Experiment gives CuO (C2/c) a highest zone-centre phonon of 633.5 cm⁻¹ (monoclinic tenorite, powder, in situ Raman). We ran r2SCAN on monoclinic CuO (C2/c) (remark: without LO-TO splitting) and found that its highest phonon wavenumber at q = 0 (without LO–TO splitting) is 616 cm-1.
We ran MACE-MPA-0 (a learned potential that was trained on PBE), at its own relaxed structure and not DFT's on C15 CePt$_{2}$ and found that its volume is 19 Å³ per atom.
We ran BEEF-vdW on Pr3Ga3Ge2O10S3 (P-62c) and found that its formation energy is -2.1 eV atom⁻¹.
Experiment gives Ag2Mo2O7 (P-1) a static permittivity of 13.3 (ceramic, microwave frequency, sintered at 460 °C). When triclinic disilver dimolybdate is calculated with r²SCAN0, the low-frequency dielectric constant is 15.